DFT results

With DFT-PBEsol, we obtain for HfWO5 (I4mm) (lattice parameters set to TiWO5 values) a theoretical band gap of 1.58 eV.
With GW (G0W0@PBE), we obtain for Al2AsSb (P-4m2) (+2% biaxial strain in the (001) plane) a theoretical band gap of 0.94 eV.
Calculations on Al4P2AsSb (Pmm2) (-1.5% uniaxial strain parallel to [001]) with PBE0@PBE yield a theoretical band gap of 1.86 eV.
Calculations on Pb2SnHfO6 (R3m) (-1.5% uniaxial strain along [11-20]) with HSE06@PBE (remark: doubtful: the step to a band edge, which was taken from another method's bands, may not hold here) yield a theoretical band gap of 4.46 eV.
With DFT-HSE06, we obtain for an atomically thin sheet of MnBiSbTe4 a theoretical band gap of 1.08 eV.
Calculations on TiCoNi2Al2 (Amm2) (uniaxial strain ∥ [010]: +1.6%, transverse dimensions constant) with DFT (LDA) yield a theoretical band gap of 0.00 eV.
With DFT-PBE, we obtain for lithium scandium tetrafluoride (R-3m) (lattice parameters set to LiGaF4 values) a theoretical band gap of 5.79 eV.
Calculations on SnSSe (C2/m) (uniaxial strain ∥ [010]: +2%, transverse dimensions constant) with DFT-r2SCAN yield a theoretical band gap of 0.87 eV. In experiments on SnSSe (alloy, P-3m1), the band gap is 1.59 eV (nanostructure, diffuse reflectance).
With DFT-PBE, we obtain for Ti2Pt3Se10 (P-3m1) a theoretical band gap of 0.00 eV.
With DFT-r2SCAN, we obtain for InGa2As3 (P6_3mc) a theoretical band gap of 0.27 eV.
Calculations on WSe3 (P6/mmm) (at 8 GPa) with DFT-HSE06 yield a theoretical band gap of 0.00 eV.
Calculations on Hf2ZrS6 (P-3m1) (under +4.5% shear between [11-20] and [1-100]) with LDA (VWN) yield a theoretical band gap of 0.52 eV.
Calculations on Ru3PtPdSi5 (P4mm) with optB86b-vdW yield a theoretical band gap of 0.00 eV.
Calculations on HfZrO4 (P-4m2) (+2.4% shear strain between [001] and [110]) with HSE06@PBE yield a theoretical band gap of 6.30 eV.
Calculations on Li2Al2SiGe3O12 (P1) (+0.8% uniaxial strain along [100]) with HSE06@PBE yield a theoretical band gap of 5.45 eV.
Calculations on hafnium germanate (P-4m2) with HSE06@PBE yield a theoretical band gap of 2.34 eV.